With MACE-MPA-0+D3(BJ) (machine-learned potential), we obtain for trigonal InScO3 [#156] a bulk modulus of 73 GPa.
Calculations on tetragonal BaEr2FeO5 [#140] with PBE+U yield a lattice constant a of 6.520 Å and a lattice constant c of 11.68 Å.
With optB88-vdW, we obtain for trigonal VAsBr [#156] a magnetic moment of 0.25 μB/atom.
With GGA-PBEsol, we obtain for Bi2RuAlO6 [R-3] a density of 9.293 g/cm³, a mean distance to the nearest neighbour of 2.020 Å, a lattice constant a of 5.590 Å, a lattice constant c of 12.72 Å and a mean distance from the Al site to its 6 nearest neighbours of 1.912 Å.
With GGA-PBEsol, we obtain for tetragonal SrCoNO2 [#123] a magnetic moment of 0.07 μB/atom.
Calculations on Ti5WC3 [Cm] with GFN1-xTB (tight binding) yield a volume of 12.3 Å³/atom.
Calculations on trigonal sodium tetraiodoindate (NaInI4) [#156] with PBE+D3(BJ) yield a lowest optical phonon at the zone centre (negative if imaginary) of 18.72 cm⁻¹.
Calculations on orthorhombic lithium hydrogen sulfide (LiHS) [#26] with GGA-PBE yield a volume of 15.9 Å³/atom. In the lab, LiHS (Pmc21) shows a volume of 15.81 Å³/atom (diffraction).